{"compound": "Mn2C", "space_group": "Pnnm", "system": "two-up, two-down spin sequence", "method": "OFR2", "density of states within about 0.4 eV of the Fermi energy [states/eV per atom]": 1.046}
{"compound": "LiFeO2", "space_group": "I41/amd", "system": "two-up, two-down spin sequence", "method": "MS0", "remark": "doubtful: the cells may be in different spin or electronic states, so their differences needn't come from the stated change", "density of states within about 0.4 eV of the Fermi energy [states/eV per atom]": 0.306, "largest local spin magnetic moment μ_spin [μ_B]": 2.287, "ΔE vs. the FM-start solution [meV per Fe atom]": -342.0, "expt.": "LiFeO2 (tetragonal, I41/amd): ordered moment = 4.5 μB (for Fe, 77 K)"}
{"compound": "NbTa5Mo6", "space_group": "Immm", "system": "external pressure of 3 GPa", "method": "HSE06", "density of states within about 0.4 eV of the Fermi energy [states/eV per atom]": 0.623}
{"compound": "Fe2Rh8Zn2SnPb3", "space_group": "I4/mmm", "system": "+1.6% [001] uniaxial strain, lateral dimensions fixed", "method": "HSE06", "remark": "doubtful: the run may have ended in a false, metastable or unconverged electronic or spin state", "density of states within about 0.4 eV of the Fermi energy [states/eV per atom]": 0.307, "spin polarization near the Fermi level [%]": -31.53, "largest local spin magnetic moment μ_spin [μ_B]": 3.652}
{"compound": "Fe5Si7", "space_group": "I4mm", "system": "-3% biaxial strain parallel to (001), zero out-of-plane strain", "method": "r2SCAN", "density of states within about 0.4 eV of the Fermi energy [states/eV per atom]": 0.502, "spin polarization near the Fermi level [%]": -55.87, "largest local spin magnetic moment μ_spin [μ_B]": 1.325}
{"compound": "HfFe6Ge6", "space_group": "P6/mmm", "system": "-0.8% biaxial strain parallel to (10-10)", "method": "SCAN", "density of states within about 0.4 eV of the Fermi energy [states/eV per atom]": 0.513, "spin polarization near the Fermi level [%]": -14.09, "largest local spin magnetic moment μ_spin [μ_B]": 2.287, "expt.": "unstrained HfFe6Ge6 (P6/mmm): ordered moment = 1.9 μB (for Fe, powder neutron diffraction at low temperature)"}
{"compound": "Pt8Cu3AgGa4", "space_group": "Immm", "system": "external pressure of 2.5 GPa", "method": "r2SCAN", "density of states within about 0.4 eV of the Fermi energy [states/eV per atom]": 0.246}
{"compound": "magnetite (Fe3O4)", "system": "strained +1.5% in shear between [110] and [001]", "method": "PBEsol", "density of states within about 0.4 eV of the Fermi energy [states/eV per atom]": 0.507, "spin polarization near the Fermi level [%]": -67.12, "largest local spin magnetic moment μ_spin [μ_B]": 3.499, "ΔE vs. the undeformed cell [meV atom⁻¹]": 0.379, "shearing stress [GPa]": 0.927, "expt.": "unstrained Fe3O4 (Fd-3m): ordered moment = 3.82 μB (for Fe, A site, polarized neutron diffraction)"}
{"compound": "Mg2VPN4", "space_group": "Fmm2", "method": "vdW-DF-C09", "density of states within about 0.4 eV of the Fermi energy [states/eV per atom]": 0.342, "largest local spin magnetic moment μ_spin [μ_B]": 1.289}
{"compound": "ordered Pt3Te0.5Se3.5", "space_group": "Cm", "method": "HSEsol", "density of states within about 0.4 eV of the Fermi energy [states/eV per atom]": 0.265}
{"compound": "SrCaAgMg", "space_group": "P-1", "method": "r2SCAN", "density of states within about 0.4 eV of the Fermi energy [states/eV per atom]": 0.682, "ΔE vs. Pm order [meV atom⁻¹]": -21.34}
{"compound": "Y3Ni3Cd2N2", "space_group": "R-3m", "method": "PBEsol", "density of states within about 0.4 eV of the Fermi energy [states/eV per atom]": 0.536}
{"compound": "TaMo3SSe7", "space_group": "Pm", "method": "vdW-DF2", "density of states within about 0.4 eV of the Fermi energy [states/eV per atom]": 0.376}
{"compound": "Pt2NiAl3", "space_group": "P-4m2", "method": "r2SCAN", "density of states within about 0.4 eV of the Fermi energy [states/eV per atom]": 0.477}
{"compound": "Cd3SnPb2As3Sb3", "space_group": "Cm", "method": "HSE06", "density of states within about 0.4 eV of the Fermi energy [states/eV per atom]": 0.076}
{"compound": "ordered Si1.5Sn0.5C", "space_group": "P3m1", "system": "+1.5% biaxial strain parallel to (0001)", "method": "HSE06", "density of states within about 0.4 eV of the Fermi energy [states/eV per atom]": 0.066, "ΔE vs. the undeformed cell [meV atom⁻¹]": 6.364, "mean in-plane normal stress in the tension-positive convention [GPa]": 4.372}
{"compound": "Zr3S2Se2Te2", "space_group": "P-3m1", "system": "P-3m1 order with 17% unlike pairs", "method": "TM", "density of states within about 0.4 eV of the Fermi energy [states/eV per atom]": 0.281}
{"compound": "Hf3Zr2CrN6", "space_group": "P2/m", "system": "+1% axial strain in the [100] direction", "method": "PBEsol", "density of states within about 0.4 eV of the Fermi energy [states/eV per atom]": 0.480, "largest local spin magnetic moment μ_spin [μ_B]": 0.001, "ΔE vs. the undeformed cell [meV atom⁻¹]": 1.270, "uniaxial normal stress (compression negative) [GPa]": 5.042}
{"compound": "La6As2SbBi3", "space_group": "C2/m", "method": "PBEsol", "density of states within about 0.4 eV of the Fermi energy [states/eV per atom]": 0.237}
{"compound": "Ti8C2N3", "space_group": "C2/m", "system": "+1.5% biaxial strain parallel to (001), zero out-of-plane strain", "method": "PBEsol", "density of states within about 0.4 eV of the Fermi energy [states/eV per atom]": 0.520, "ΔE vs. the undeformed cell [meV atom⁻¹]": 7.443, "mean in-plane normal stress in the tension-positive convention [GPa]": 6.702}
{"compound": "NiAg8In5", "space_group": "Amm2", "system": "external pressure of 10 GPa", "method": "PBEsol", "density of states within about 0.4 eV of the Fermi energy [states/eV per atom]": 0.312}
{"compound": "NbWAl10", "space_group": "P312", "method": "AM05", "density of states within about 0.4 eV of the Fermi energy [states/eV per atom]": 0.399}
{"compound": "Co6GaAl5", "space_group": "Cmmm", "method": "HSE06", "density of states within about 0.4 eV of the Fermi energy [states/eV per atom]": 0.262}
{"compound": "La2PtAuGa4Al8", "space_group": "I4/mmm", "method": "AM05", "density of states within about 0.4 eV of the Fermi energy [states/eV per atom]": 0.244}
{"compound": "Ta4MoSi3C8", "space_group": "P3m1", "method": "WC", "density of states within about 0.4 eV of the Fermi energy [states/eV per atom]": 0.428}
{"compound": "MnFe2PtPd2", "space_group": "P4mm", "method": "HSE06", "density of states within about 0.4 eV of the Fermi energy [states/eV per atom]": 0.377, "largest local spin magnetic moment μ_spin [μ_B]": 4.308}
{"compound": "Hf3Zr6Ti3Fe2Se4", "space_group": "P31m", "method": "PBEsol", "density of states within about 0.4 eV of the Fermi energy [states/eV per atom]": 0.804}
{"compound": "W2Mo2NbCrC6", "space_group": "Cm", "system": "-1.2% biaxial strain parallel to (001)", "method": "r2SCAN", "density of states within about 0.4 eV of the Fermi energy [states/eV per atom]": 0.332, "ΔE vs. the undeformed cell [meV atom⁻¹]": 7.081, "mean in-plane normal stress in the tension-positive convention [GPa]": -9.401}
{"compound": "W2Mo2CrC5", "space_group": "Pm", "system": "Amm2-ordered, unlike-pair fraction 25%", "method": "mBEEF", "density of states within about 0.4 eV of the Fermi energy [states/eV per atom]": 0.229}
{"compound": "Ta3MoSe6Te2", "space_group": "Pmm2", "method": "r²SCAN+D3(BJ)", "density of states within about 0.4 eV of the Fermi energy [states/eV per atom]": 0.568}
{"compound": "Pd2AuCuSn4", "space_group": "P-31m", "method": "PBEsol", "density of states within about 0.4 eV of the Fermi energy [states/eV per atom]": 0.377, "ω_max(Γ) of the simulation cell [cm^-1]": 221.4, "ΔE vs. P-3m1 order [meV atom⁻¹]": 9.985}
{"compound": "Ta5Ga6", "space_group": "Cmmm", "system": "external pressure of 20 GPa", "method": "WC", "density of states within about 0.4 eV of the Fermi energy [states/eV per atom]": 0.395}